Within PBEsol, an isolated sheet of ScAlO$_{3}$ (remark: doubtful) is found to have an IP of 7.94 eV. SnSiGe$_{2}$ (space group No. 115) (-3% [100] uniaxial strain, lateral dimensions fixed) was studied in GFN1-xTB (tight binding), where its elastic strain energy equals 8.252 meV atom⁻¹ and its axial stress under uniaxial loading (tensile positive) equals -3.548 GPa. Within PBE, Sr2AlBiO6 (space group Fm-3m) (on the lattice of Sr2AlTaO6) (remark: doubtful) is found to have an ε$_{s}$ of 23.4. Mn$_{3}$Zn$_{2}$Ga (space group No. 123) was studied in PBE, where its formation energy equals -0.02 eV per atom. As measured, AlAs (F-43m) has a volume of 22.67 Å³/atom (diffraction). Within PET-OMat-S (machine-learned potential), B3 AlAs is found to have a V/N of 23.6 Å^3/atom. In the lab, CdTiO3 (Pnma) shows a band gap of 2.8 eV (powder, diffuse reflectance). orthorhombic CdTiO$_{3}$ (space group No. 62) was studied in PBEsol, where its computed band gap equals 2.20 eV. Within optB88-vdW, TaPtTe$_{4}$ (space group No. 10) (remark: doubtful: it includes the strain energy of another functional's geometry) is found to have a formation energy of -0.16 eV per atom. Within PBEsol, BaPbTi$_{2}$O$_{6}$ (space group No. 225) (at 12 gigapascals) is found to have an a-axis lattice constant of 7.751 Å, a ρ of 7.649 g/cm³, an average distance from each atom to its closest neighbor of 2.098 Å, a shortest bond length from O to its first coordination sphere of 1.938 Å, a distance from oxygen to the furthest atom in its first coordination sphere of 1.938 Å and a relative change in volume ΔV/V$_{0}$ of -5.537 %. Sr$_{2}$CrVO$_{6}$ (space group No. 123) (P4/mmm-ordered, unlike-pair fraction 67%) was studied in PBE, where its V/N equals 11.5 Å^3/atom. Pb$_{2}$SeTe (space group No. 166) was studied in PBE, where its V/N equals 32.6 Å^3/atom. HfZrVN$_{3}$ (space group No. 156) was studied in PBE+D3(BJ) (remark: doubtful), where its electronic density of states near the Fermi level (within about 0.2 eV) equals 0.509 states/eV per atom. Within rigid-ion Morse (force field), tetragonal perovskite BaTiO$_{3}$ is found to have a structural energy difference relative to the Amm2 form of 0.00 meV atom⁻¹. B11 ZrAg (space group No. 129) was studied in rev-vdW-DF2, where its electronic density of states near the Fermi level (within about 0.2 eV) equals 0.571 states/eV per atom and its mean Fermi speed equals 4.723 10⁵ m/s. When Al0.75Ga0.25As (alloy, F-43m) is measured, the refractive index is 3.08 (film, at 1310 nm, m-line grating coupling). Within PBEsol, GaAl$_{3}$As$_{4}$ (space group No. 38) (remark: doubtful) is found to have a n$_{∞}$ (orientational average) of 3.239. HfSnS4 (space group Cmmm) was studied in RPBE, where its electronic density of states near the Fermi level (within about 0.2 eV) equals 0.064 states/eV per atom. FeNiP$_{2}$Br$_{2}$ (space group No. 6) (under biaxial strain of -2.4% in the (001) plane) was studied in PBEsol, where its V/N equals 16.1 Å^3/atom.